DFT results

ZnTiF₆ (P-31c, trigonal), neutral titanium monovacancy, supercell size: 48 atoms by HSE06 hybrid DFT (remark: doubtful) -> calculated widest gap near the Fermi level 3.162 eV
Sr2MgS3 (P-3m1), neutral Mg vacancy, 24-atom cell by vdW-DF2 (remark: doubtful: the moment doesn't fit the electron count, so bands are partly filled on this k-mesh) -> calculated widest gap near the Fermi level 2.558 eV, calculated gap between filled and empty levels 0.000 eV
Ag₂CdSnS₄ (Pmn2₁, orthorhombic), silicon incorporated on the tin sublattice, 1-in-4 replacement by HSE06 hybrid DFT -> calculated widest gap near the Fermi level 1.640 eV, calculated gap between filled and empty levels 1.640 eV
Al3B3P4As2 (P3m1) by HSE06 hybrid DFT -> calculated widest gap near the Fermi level 0.991 eV, calculated gap between filled and empty levels 0.991 eV
NaLaNiWO₆ (P2₁/m, monoclinic) by PBEsol0 -> calculated widest gap near the Fermi level 4.747 eV, calculated gap between filled and empty levels 4.747 eV, largest spin moment on one atom 1.734 μB
Cd₂Zn₄S₃Se₃ (Pm, monoclinic), antimony incorporated on the selenium sublattice (site 2 of 3), 1-in-6 replacement by HSE06 hybrid DFT (remark: doubtful: the run may have ended in a false, metastable or unconverged electronic or spin state) -> calculated widest gap near the Fermi level 0.758 eV, net spin moment of the cell 0.000 μB, largest spin moment on one atom 0.000 μB
Cs₂KIrH₆ (Fm-3m, cubic) by mTASK -> calculated widest gap near the Fermi level 5.039 eV, calculated gap between filled and empty levels 5.039 eV
scheelite-type SrMoO4 (I41/a), V substituting for Sr, 1 in 8 by DFT (PBEsol) (remark: doubtful) -> calculated widest gap near the Fermi level 2.594 eV
NbVO₅ (Pnma, orthorhombic) by optB88-vdW -> calculated widest gap near the Fermi level 1.911 eV, calculated gap between filled and empty levels 1.911 eV
defect chalcopyrite MnGa₂Se₄ by DFT-LDA -> calculated widest gap near the Fermi level 0.915 eV, calculated gap between filled and empty levels 0.915 eV; vs expt.: band gap = 2.67 eV (defective chalcopyrite, single crystal, 0 K, temperature-dependent optical absorption)
AlZn₁₅S₁₀Te₆ (P1, triclinic) by HSE06 hybrid DFT -> calculated widest gap near the Fermi level 1.714 eV, calculated gap between filled and empty levels 0.000 eV
Ag₃PS₄ (Pmn2₁, orthorhombic) by PBEsol0 -> calculated widest gap near the Fermi level 2.785 eV, calculated gap between filled and empty levels 2.785 eV; vs expt.: band gap = 2.43 eV (powder, diffuse reflectance)
K2LiSb (Cmcm), neutral Li vacancy, 32-atom cell by optPBE-vdW -> calculated widest gap near the Fermi level 0.641 eV, calculated gap between filled and empty levels 0.000 eV
InGa2TeSe2 (P3m1), S substituting for Te (site 2 of 2), 1 in 8 by DD-RSH-CAM -> calculated widest gap near the Fermi level 1.162 eV, calculated gap between filled and empty levels 1.162 eV
NaHgBiF₆ (P3, trigonal), neutral interstitial hydrogen atom, supercell size: 27 atoms by r2SCAN meta-GGA -> calculated widest gap near the Fermi level 2.566 eV, calculated gap between filled and empty levels 0.539 eV
β-V₂O₅, aluminum incorporated on the vanadium sublattice (4-fold site), 1-in-8 replacement by rVV10 (remark: doubtful) -> calculated widest gap near the Fermi level 0.647 eV; vs expt.: undoped V2O5 (Pmmn): band gap = 2.06 eV (powder, diffuse reflectance)